formula, symmetry, case, theory, remark, result, experiment
HfZrRh2Sb2, R3m, -, HSEsol, -, theoretical band gap 1.5 eV, -
K₂VI₃F, "Immm, No. 71", -, LDA, -, magnetic moment per atom 0.4 μ_B/atom, -
Al₆PAs₃Sb₂, "P-4m2, No. 115", -, LDA, -, electron effective mass m* 0.17 m_0, -
FeAsTe, "P2₁/c, No. 14", -, PBEsol, -, E_form -0.3 eV/atom, -
Mg₂C₃, "C2/m, No. 12", ε_biax = +3% in the (100) plane, HSE06, without LO-TO splitting, highest Γ-point phonon frequency 1735 cm⁻¹, -
Rb₂Pt, "Fm-3m, No. 225", -, PBEsol, -, VRH Poisson's ratio 0.307; polycrystalline longitudinal sound velocity 2.171 km/s; v_t (polycrystal) 1.145 km/s; θ_D^el 112.9 K, -
Ca₂MgNAs, "P4/mmm, No. 123", -, PBEsol, -, volume 19 Å3/atom, -
Y4ZrAl5, P4/mmm, -, PET-OMat-S (machine-learned potential), -, elastic tensor component C11 68.87 GPa; elastic tensor component C12 73.47 GPa; elastic tensor component C13 58.58 GPa; elastic tensor component C33 89.26 GPa; elastic tensor component C44 60.47 GPa, -
Ta3VO10, P1, -, PBEsol, -, bulk modulus B 126 GPa, -
SrPtSn₂Si, "I4mm, No. 107", -, PET-OMat-S (machine-learned potential), without LO-TO splitting, highest Γ-point phonon frequency 354 cm⁻¹, -
Au₂HPS₄, "P1, No. 1", -, optPBE-vdW, -, theoretical band gap 2.0 eV, -
In₂SeCl₄, "I4/mmm, No. 139", -, HSE06, -, ρ 3.278 g cm⁻³; average nearest-neighbor distance 2.705 Å; lattice parameter a 7.311 Å; unit-cell edge length c 8.537 Å; average distance from the Cl site to its first coordination shell 2.445 Å, -
LiNi₇, "Fm-3m, No. 225", constrained to the PtNi₇ lattice, PBEsol+SOC, -, magnetic moment per atom 0.5 μ_B/atom, -
YN, "P6₃/mmc, No. 194", [1-100]–[11-20] shear strain: +4.5%, evGW0@r2SCAN, -, theoretical smallest direct gap 1.994 eV, "unstrained YN (Fm-3m): smallest direct gap = 1.45 eV (powder, optical absorption edge)"
BaHfAs₂, "R-3m, No. 166", -, rev-vdW-DF2, -, "near-Fermi-level density of states (DOS, window half-width ≈ 0.2 eV) 0.162 states/eV per atom; average Fermi velocity 5.721 10⁵ m/s; G_VRH 40.61 GPa; Young's modulus E in the Hill approximation 101.3 GPa; elastic tensor component C11 113.9 GPa; elastic tensor component C12 31.81 GPa", -
Pd5ZnP, P4/mmm, -, r2SCAN, -, lattice parameter a 3.890 Å; unit-cell edge length c 6.810 Å; ρ 10.13 g cm⁻³; average nearest-neighbor distance 2.503 Å, -